Simulation summary

crystal, symmetry, case, theory, remark, ionization potential [eV], lab value
ordered Ga0.8Al0.2P, "R3m, no. 160", "(11-20) surface, 7.7 Å thick layer", LDA, -, 5.5, -
Mg3STe2, "P3m1, no. 156", "(11-20) surface, 4.4 Å thick layer", r²SCAN, -, 6.0, -
ordered Mg0.75Zn0.25O, "R-3m, no. 166", "(11-20) surface, 6.0 Å thick layer", HSE06, -, 5.8, -
GaBAl2As2Sb2, Cm, "(010) surface, 10.0 Å film", r²SCAN, -, 5.3, -
ordered GeS0.5Se0.5, "P21/m, no. 11", "freestanding sheet, 1L nanosheet", GGA-PBE, -, 4.6, "GeS0.5Se0.5 (alloy, Pnma): ionisation energy = 5.6 eV (XPS)"
Ta2O5, "Pmmn, no. 59", "(100) surface, 7.7 Å thick layer", HSE06@PBE, -, 7.6, -
anatase HfO2, -, "(001) surface, 13.1 Å thick layer", r²SCAN, -, 6.2, -
NiPO3, "C2/m, no. 12", "freestanding sheet, 1L nanosheet", rev-vdW-DF2, not the ground state, 7.5, -
In2GaP2Sb, P3m1, "(11-20) surface, 6.4 Å film", GGA-PBEsol, -, 5.0, -
ordered Mg0.5Zn0.5S0.5Se0.5, "P3m1, no. 156", "(11-20) surface, 8.1 Å thick layer", GGA-PBE, -, 6.1, -
Ga2CO, "R3m, no. 160", "(11-20) surface, 6.6 Å thick layer", GGA-PBEsol, -, 5.2, -
stishovite (SiO2), P42/mnm, "(110) surface, 15.0 Å film", HSE06@PBE, -, 9.3, SiO2 (amorphous): ionisation energy = 9.4 eV